{"compound": "body-centered cubic Ta", "system": "+2.4% uniaxial deformation along [111]", "method": "r²SCAN", "calculated band gap [eV]": 0.00, "experimental value": "unstrained Ta (Im-3m): band gap = 0 eV (a metal, no gap)"}
{"compound": "Be3O2S", "space_group": "Cmc21", "method": "PBEsol", "remark": "doubtful", "harmonic mean of the directional hole effective masses [m₀]": 1.471}
{"compound": "CsF6FrPb2", "space_group": "Fm-3m", "method": "HSE06", "calculated band gap [eV]": 3.95}
{"compound": "ordered Si0.25Ge0.75O2", "space_group": "P2/m", "method": "HSE06", "calculated minimum direct energy gap [eV]": 4.438}